Simulation summary

| Compound | Symmetry | System | Method | Remark | Result | expt. |
|---|---|---|---|---|---|---|
| InMnNiCu | P4/nmm, no. 129 | 1/1 superlattice | DFT-PBEsol | - | volumetric mass density 8.859 g cm⁻³; average nearest-neighbor distance ⟨dNN⟩ 2.588 angstrom; unit-cell edge length a 4.175 angstrom; c 6.280 angstrom; average distance from Ni to its 8 nearest neighbors 2.580 angstrom; average distance from Cu to its 8 nearest neighbors 2.645 angstrom | - |
| GeSe | - | sheet, two layers, turned 180°, Ge over Ge | HSE06@PBE | - | computed minimum direct band gap 2.134 eV | - |
| GaS | - | 2D sheet | PBE+D3(BJ) | - | E_vac − E_CBM 3.8 eV | - |
| hP12-WB2 | P63/mmc | - | PW91 | - | near-Fermi-level density of states (DOS, window half-width ≈ 0.4 eV) 0.267 states/eV per atom | - |
| PtTe | - | sheet, two layers, turned 180°, Te over Pt | rev-vdW-DF2 | - | workfunction 4.8 eV | - |
| GaInYScN4 | R3m, no. 160 | 1/1 superlattice | DFT-PBE | - | computed band gap 1.0 eV | - |
| AgCuPdSn | Pm | - | PET-OMat-S (machine-learned potential) | - | average volume per atom 17 Å^3/atom | - |
| BiSb | P2/m, no. 10 | 1/1 superlattice | DFT-r2SCAN | - | average volume per atom 34 Å^3/atom | - |
| AlW2 | Fmmm | - | DFT-PBE | - | ΔHf 0.0 eV per atom | - |
| cubic SnCsCl3 | - | - | DFT-PBEsol | - | unit-cell edge length a 5.504 angstrom; volumetric mass density 3.564 g cm⁻³; average nearest-neighbor distance ⟨dNN⟩ 2.980 angstrom; average distance from Sn to its 6 nearest neighbors 2.752 angstrom | a = 5.589 Å (powder XRD); SnCsCl3 (monoclinic, P21/c): density = 3.45 g/cm³ (single crystal, directly measured density) |
| C15 Al2Ca | - | - | r²SCAN+rVV10 | doubtful: it includes the strain energy of another functional's geometry | ΔHf -0.4 eV per atom | formation enthalpy = -100 kJ/mol |
| MoSTe | - | 2D sheet, bilayer, 0° twist, Te at the hollow site | PBE+D3(BJ) | - | binding energy per unit area between the two layers 0.596 J m-2 | - |